[PBEsol] Nb2MnFeIr2Al2 [No. 115], -0.75% biaxial strain in the (001) plane: cell length a = 4.248 Å, c lattice constant = 6.119 Å, density = 11.06 g cm⁻³, mean nearest-neighbour distance = 2.615 Å, minimum first-shell coordination distance d_min of Fe = 2.613 Å, d_max from Fe to its first coordination shell = 2.618 Å
[r2SCAN] Sc4BSb2 [No. 139]: volume = 22 Å³/atom
[PBEsol] Ta2MoPd9 [P4/mmm], +3.6% biaxial strain in the (001) plane: volume = 15 Å³/atom
[rev-vdW-DF2] Ga7AlSe5S3 [No. 156], at 3 GPa: volume = 22 Å³/atom
[PBEsol] Fe3Sn [No. 194], spins 120° order: DOS within ~0.2 eV of E_F = 1.639 states/eV per atom, largest atomic spin magnetic moment = 1.835 μ_B, total energy with respect to the ferromagnetically initialised state = 245.9 meV per Fe atom; vs experimental value: Fe3Sn (P63/mmc): ordered moment 2.2 μB (for Fe, saturation magnetisation)
[CHGNet 0.3.0 (machine-learned potential)] TiMn4Al [No. 216], -4.5% biaxial strain in the (111) plane, other dimensions held: strain energy = 67.63 meV atom⁻¹, mean in-plane stress (negative in compression) = -22.48 GPa
[MACE-MPA-0+D3(BJ) (machine-learned potential)] BiAlO3 [No. 167]: volume = 11 Å³/atom
[r2SCAN] K3SbO4 [No. 44]: conduction-band effective mass = 0.51 m_e
[WC] NaScRuH6 [No. 216]: hole effective mass (harmonic mean over directions) = 5.386 m_e
[r2SCAN] YZn2AlGa [No. 28]: cell length a = 5.784 Å, cell parameter along the b axis = 10.81 Å, c lattice constant = 5.776 Å, density = 5.816 g cm⁻³, mean nearest-neighbour distance = 2.596 Å
[PBEsol] Nb5Mo3 [P4/mmm], at 20 GPa (remark: doubtful: the k-mesh, or the interpolation on it, may be too coarse): DOS within ~0.2 eV of E_F = 0.666 states/eV per atom
[optPBE-vdW] ordered AuTe0.5S0.5 [No. 36] (remark: doubtful: it relaxed to a cell whose proportions differ from the given one's by over 8%): volume = 26 Å³/atom
[BLYP] Sr2Pt2SiGe5 [No. 38] (remark: doubtful: it includes the strain energy of another functional's geometry): ΔE_f = -0.5 eV atom⁻¹
[PBEsol] Mg4ZnSeTe4 [No. 8], +2.25% biaxial strain in the (001) plane, other dimensions held: conduction-band effective mass = 0.15 m_e
[mBJ] CdMnSe2 [No. 8], +0.8% biaxial strain in the (001) plane (remark: doubtful): hole effective mass (harmonic mean over directions) = 0.655 m_e
[r2SCAN] C11b Zr2Pd: density = 7.985 g cm⁻³, mean nearest-neighbour distance = 2.902 Å, cell length a = 3.335 Å, c lattice constant = 10.80 Å, mean distance between the palladium site and the 12 closest atoms = 3.046 Å; vs experimental value: a = 3.306, c = 10.894 Å (MoSi2 type); Zr2Pd (amorphous): density 7.85 g/cm³ (melt-spun metallic glass, nominal composition)
[PBEsol] KSrHgSb [P-43m] (remark: doubtful): direction-averaged optical dielectric constant = 19.78, mean long-wavelength refractive index = 4.448
[BLYP] CoNiSi2 [No. 4], +1.2% biaxial strain in the (010) plane (remark: doubtful: the average over energy may be far from the value at the Fermi level itself, and can even change the other way): DOS within ~0.2 eV of E_F = 0.402 states/eV per atom
[LDA] Ti2Ir2CoCuAl2 [P-4m2], spins 120° spiral: DOS within ~0.4 eV of E_F = 0.643 states/eV per atom, largest atomic spin magnetic moment = 0.742 μ_B, E − E(parallel-spin start) = 9.227 meV per Co atom
[MACE-MPA-0 (machine-learned potential)] L12 Fe3Ga, -1% uniaxial strain along [110]: volume = 12 Å³/atom; vs experimental value: unstrained Fe3Ga (Pm-3m): volume 12.67 Å³/atom (diffraction)
[rMS-RPBEl] Sn2In2Te5 [P-3m1], P-3m1 order with 29% unlike pairs: DOS within ~0.4 eV of E_F = 0.314 states/eV per atom
[PBEsol+DMFT] Ni3Co4 [I4/mmm]: maximum long-time d-shell magnetic moment in the paramagnetic phase = 1.303 μ_B, largest equal-time local magnetic moment of any d shell = 1.739 μ_B, quasiparticle mass enhancement = 3.680
[TASK] EuCuSF [No. 129], +2% uniaxial strain along [001], other dimensions held: largest atomic spin magnetic moment = 6.591 μ_B
[MACE-MPA-0 (machine-learned potential)] TiCr2AlC2 [No. 194], -1% uniaxial strain along [0001]: strain energy = 0.801 meV atom⁻¹, uniaxial stress (tension positive) = -2.403 GPa
[OFR2] CoHfF6 [R-3] (remark: doubtful: the cell isn't fully relaxed): DOS within ~0.2 eV of E_F = 0.692 states/eV per atom, spin polarization near E_F = -100 %, largest atomic spin magnetic moment = 2.712 μ_B
[BEEF-vdW] Cd5SSeTe3 [No. 8], +3% biaxial strain in the (001) plane: calculated min. direct gap = 0.473 eV
[r²SCAN+D3(BJ)] Hf3S5Te [No. 156]: cell length a = 3.667 Å, c lattice constant = 18.14 Å, density = 6.472 g cm⁻³, mean nearest-neighbour distance = 2.572 Å, minimum first-shell coordination distance d_min of S = 2.505 Å, d_max from S to its first coordination shell = 2.549 Å
[r2SCAN] Zr2MoSiC4 [No. 156]: ΔE_f = 0.0 eV atom⁻¹
[PBEsol] NaCl-type ErP, +1.2% biaxial strain in the (110) plane (remark: not the ground state): volume = 22 Å³/atom
[rVV10] C2N2O6S2 [No. 15], at 3 GPa (remark: without LO-TO splitting): highest-frequency Γ mode without LO–TO splitting = 1638 cm⁻¹
[PBEsol] ReFeRhGe [F-43m]: volume = 13 Å³/atom
[PET-OMat-S (machine-learned potential)] Rb2GeBr2I2 [No. 139]: G_VRH = 6.02 GPa, VRH-averaged elastic modulus E = 15.72 GPa, elastic constant C11 = 33.10 GPa, elastic constant C12 = 6.34 GPa, elastic constant C13 = 5.30 GPa, elastic constant C33 = 22.73 GPa